ordered Hf₀.₅Ti₀.₅N (P-6m2) was studied in PBEsol, where its length of lattice vector a equals 3.035 Å, its c equals 5.235 Å, its calculated density equals 10.12 g cm⁻³ and its average nearest-neighbor distance equals 2.171 Å. In the lab, PbS (Fm-3m) shows a = 5.932 Å (cubic) and a density of 7.5 g/cm³ (300 K). Within PBEsol, galena (PbS) is found to have a length of lattice vector a of 5.895 Å, a calculated density of 7.759 g cm⁻³ and an average nearest-neighbor distance of 2.947 Å. Mg1 S2 (P6₃/mmc) was studied in r2SCAN, where its length of lattice vector a equals 3.930 Å, its c equals 9.143 Å, its calculated density equals 2.402 g cm⁻³ and its average nearest-neighbor distance equals 2.252 Å. Within PBEsol, ordered Ge₀.₇₅Si₀.₂₅ (R3m) is found to have a length of lattice vector a of 3.962 Å, a c of 19.41 Å, a calculated density of 4.645 g cm⁻³, an average nearest-neighbor distance of 2.412 Å, a shortest Si nearest-neighbour distance of 2.397 Å and a first-shell Si bond distance (max.) of 2.416 Å. Bi1 In1 P2 (Cm) was studied in PBEsol, where its length of lattice vector a equals 15.23 Å, its b equals 4.043 Å, its c equals 9.714 Å, its calculated density equals 6.436 g cm⁻³, its average nearest-neighbor distance equals 2.603 Å and its ∠(a, c) of the conventional cell equals 93.24 °. Bi2 S3 Sb1 (P-3m1) (at 0.5 GPa) was studied in LDA, where its length of lattice vector a equals 4.379 Å, its c equals 8.248 Å, its calculated density equals 7.709 g cm⁻³, its average nearest-neighbor distance equals 2.869 Å, its shortest Sb nearest-neighbour distance equals 2.852 Å and its first-shell Sb bond distance (max.) equals 2.852 Å. Within PBEsol, VW3 (Cmmm) (-0.5% biaxial strain in the (001) plane) is found to have a length of lattice vector a of 3.096 Å, a b of 4.413 Å, a c of 8.761 Å, a calculated density of 16.72 g cm⁻³, an average nearest-neighbor distance of 2.648 Å and a shortest W nearest-neighbour distance of 2.632 Å. LiZnC12 (P6/mmm) was studied in PBEsol, where its length of lattice vector a equals 4.285 Å, its c equals 10.31 Å, its calculated density equals 2.193 g cm⁻³ and its average nearest-neighbor distance equals 1.648 Å. N3 Nb2 Ta1 (P-3m1) was studied in PBEsol, where its length of lattice vector a equals 3.098 Å, its c equals 7.580 Å, its calculated density equals 10.77 g cm⁻³ and its average nearest-neighbor distance equals 2.181 Å. When Mn1 P1 S3 (monoclinic layered, C2/m) is measured, a = 6.077, b = 10.55, c = 6.805 Å (powder XRD, on the paper's own axes). Mn1 P1 S3 (C2/m) (+0.75% uniaxial strain along [010]) was studied in rev-vdW-DF2, where its length of lattice vector a equals 5.979 Å, its b equals 10.47 Å, its c equals 6.683 Å, its calculated density equals 3.022 g cm⁻³, its average nearest-neighbor distance equals 2.150 Å and its shortest P nearest-neighbour distance equals 2.044 Å. Within PBE, C2 Ge2 Si3 Sn1 (P3m1) is found to have a length of lattice vector a of 3.182 Å, a c of 14.78 Å, a calculated density of 4.771 g cm⁻³ and an average nearest-neighbor distance of 2.185 Å. Cd3 S2 Se2 Zn1 (Pm) was studied in PBE, where its length of lattice vector a equals 6.905 Å, its b equals 4.183 Å, its c equals 7.281 Å, its calculated density equals 4.932 g cm⁻³, its average nearest-neighbor distance equals 2.514 Å and its ∠(a, c) of the conventional cell equals 90.05 °.